Computed values

Task: estimate the transition-state theory on rev-vdW-DF2//r²SCAN+rVV10 (no better than guessing on published processes) result for the initial uptake of tricarbonyl(1,3-cyclohexadiene)ruthenium after the inhibitor pyridine (100 Pa; a full layer wherever it stays) on clean TiN(100) vs. a-SiO₂ with 4.1 OH/nm² (precursor partial pressure 10 Pa) (remark: this method missed its lab check on sticking probabilities; first steps on ideal surfaces, not a film's selectivity; one patch of a glass that a learned potential made; the limits are for a further step that takes 1 s or no time; the slab has a lower form; this approach missed its lab check on selectivity; uptake on SiO2 may be too low; uptake on TiN(100) is rough).
Answer: lower limit of log10 of the uptake rate on TiN(100) over that on SiO2 (150 °C) -28.1, lower limit of log10 of the uptake rate on TiN(100) over that on SiO2 (250 °C) -25.3, lower limit of log10 of the uptake rate on TiN(100) over that on SiO2 (350 °C) -23.4, upper limit of log10 of the uptake rate on TiN(100) over that on SiO2 (150 °C) -15.0, upper limit of log10 of the uptake rate on TiN(100) over that on SiO2 (250 °C) -10.5 and upper limit of log10 of the uptake rate on TiN(100) over that on SiO2 (350 °C) -9.2

Q: What does GGA-PBEsol give for the clean RuO₂(110) surface with an adsorbed Co_3 cluster (lowest-energy flat-lying configuration) (remark: the slab's magnetism may be an artefact)?
A: The shortest Co-Co distance within the cluster is 2.16 Å, the shortest distance to a surface O atom is 1.85 Å, the net Bader charge on the cluster is 1.57 e, the net Hirshfeld spin moment on the cluster is 6.1 μB and the adhesion energy against the free cluster frozen in this shape (positive if bound) is 8.07 eV.

Task: estimate the PBEsol ΔSCF on r²SCAN+rVV10 geometries result for an N atom (bonded to 2 N, and to Si of the surface) of intact adsorbed benzotriazole on clean C54 TiSi₂(001) surface (areal coverage of 0.64 per square nanometer) (remark: its lab check passed, but had no case like this; the thin slab distorts; the surface is metastable, as it has a lower form).
Answer: core-level N 1s binding energy (from the Fermi level, calibrated to one measured line) 399.70 eV

Q: What does r²SCAN+rVV10 give for HCl adsorbed on bare tetragonal SrTiO3(001), SrO-ended (coverage 0.83 per nm², intact) (remark: not checked against measurements; the real surface's reconstruction is left out; at best metastable, as a reacted form is lower in r2SCAN+rVV10)?
A: The adsorption energy (negative if bound) is -0.31 eV.

Q: What does r²SCAN+rVV10 give for Mo_W defect in a free-standing 2H-WSe₂ monolayer (remark: a lower bound, as the guest's own compounds aren't counted; not checked against measurements)?
A: The formation energy when neutral (W-rich, with Mo from bcc Mo) is -0.44 eV and the formation energy when neutral (Se-rich, with Mo from bcc Mo) is -2.06 eV.

Task: estimate the RPBE//r²SCAN+rVV10 result for the reaction SiH2Cl* → SiH2* + Cl* (decomposition of an adsorbed fragment; the group's Cl moves to a surface Si atom that is three or more bonds from its site, and its Si atom bonds to a surface Si atom that is two bonds from its site) at the two atoms of one dimer (Ge-SiH2Cl and Ge-Cl) on otherwise clean silicon (001)-(2×1) surface (A = 2.36 nm² per surface cell) (remark: not checked against measurements).
Answer: reaction energy (to the product, at the best site found) -0.67 eV

Q: What does one-shot HSE06 on r²SCAN+rVV10 orbitals and geometries give for a free-standing (110) film of 14 cation layers cut from zinc blende (F-43m) ZnO (indices based on a 4.5 × 4.5 × 4.5 Å unit cell, bare surfaces) (remark: this method missed its lab check; the k-mesh can miss a band edge)?
A: The ionisation energy (from the bulk band edge, mean of both faces) is 7.23 eV.

Q: What does r²SCAN+rVV10 give for an unsupported (001) nanosheet comprising 6 cationic layers of orthorhombic Pca21-Hf₀.₅Zr₀.₅O₂ (slab with 1 HF taken up per side in a 26 Å² cell, c as the polar axis, Hf planes alternating with Zr planes, positive/negative faces defined as cut) (remark: not checked against measurements; the film left that phase as it relaxed, and what it became depends on the search)?
A: The mean bond length of F bound to 1 cation (at the polarization's positive face) is 1.97 Å, the mean Bader charge of F bound to 1 cation (at the polarization's positive face) is -0.74 e, the mean bond length of O bound to 2 cations (at the polarization's positive face) is 1.96 Å, the mean Bader charge of O bound to 2 cations (at the polarization's positive face) is -1.20 e, the mean bond length of O bound to 4 cations (at the polarization's positive face) is 2.19 Å and the mean Bader charge of O bound to 4 cations (at the polarization's positive face) is -1.37 e.

Task: estimate the unimolecular rate theory on ωB97M-V//PBE0-D3(BJ) result for gaseous SiHF3 (N₂ bath gas at 100 Pa, reactant at 10 Pa) (remark: this method missed its lab check on main-group rates).
Answer: log10 of the total one-step unimolecular decomposition rate in s⁻¹ (100 °C) -35.6, log10 of the total one-step unimolecular decomposition rate in s⁻¹ (200 °C) -25.1, log10 of the total one-step unimolecular decomposition rate in s⁻¹ (300 °C) -18.3 and log10 of the total one-step unimolecular decomposition rate in s⁻¹ (400 °C) -13.5

Task: estimate the r²SCAN result for fluorine incorporated in place of oxygen in an amorphous In-Ga-O network (In-to-Ga ratio of 3 to 1) (on a host O site, original nearest neighbours Ga (1.84 Å), Ga (1.88 Å) and In (2.18 Å)) (remark: a learned potential made the glass; not checked against measurements; one site in one model; in a larger cell the conduction band may take its electrons).
Answer: transition level below conduction band (+1/-1) -0.94 eV

Q: What does rev-vdW-DF2 give for the surface step SiH₃OC(CF₃)(CHC(CF₃)(O))* → SiH₂OC(CF₃)(CHC(CF₃)(O))* + H* on the Rh(111) surface (remark: this method missed its lab check; it probably has a faster way to split; no saddle was found on the path; a reactant or product has no intact minimum; further bonds break past the saddle)?
A: The energy of the proposed path's top relative to the gas-phase reactant is -0.34 eV.

Q: What does GGA-PBEsol give for hexagonal ReB₂ (P6₃/mmc)?
A: The lattice constant a is 2.8905 Å and the lattice constant c is 7.4532 Å.
Experimentally, it has a = 2.899, c = 7.493 Å (synchrotron powder XRD).

Q: What does B2GP-PLYP-D3(BJ)//ωB97X-D3(BJ) give for the gas-phase dissociative electron attachment e⁻ + LuMe3 → LuMe2⁻ + CH3 (remark: not checked against measurements)?
A: The thermochemical threshold energy at 0 K is 1.79 eV.

Task: estimate the scalar-relativistic PBE0 result for an isolated neutral Cu–W atom pair (lowest-energy state found, zero impact parameter, as a function of c.m. collision energy) (remark: not checked against measurements; lacks spin-orbit coupling, which matters here).
Answer: distance of closest approach (at 1 eV) 1.866 Å, distance of closest approach (at 3 eV) 1.753 Å, distance of closest approach (at 10 eV) 1.553 Å, distance of closest approach (at 30 eV) 1.328 Å and distance of closest approach (at 100 eV) 1.078 Å

Q: What does PBEsol ΔSCF on r²SCAN+rVV10 geometries give for a C atom (in C4H10AlO; bonded to 3 H and Al) of reacted AlMe2(OiPr) (split into C4H10AlO (on Si) and CH3 (on Si)) on adsorbate-free Si(100) with buckled Si-Si dimers in a p(2×2) arrangement (areal coverage of 0.85 per square nanometer) (remark: not checked against measurements; other products may be lower)?
A: The core-level C 1s binding-energy shift (relative to C bonded to 3 H and Al in gaseous AlMe2(OiPr)) is -0.63 eV.

Task: estimate the rev-vdW-DF2//r²SCAN+rVV10 result for the reaction C4H9S* + H2O → BuSH + OH* at a full inhibitor layer of butanethiol (bound by BuSH + OH* → C4H9S* + H2O; 3.3 per nm²) on amorphous HfO₂ with 6.7 OH/nm² (A = 1.19 nm² per cell) (remark: r2SCAN+rVV10 missed its lab check on layers' densities and losses; one patch of a glass that a learned potential made).
Answer: reaction energy (from the separated reactants to the separated products) 0.25 eV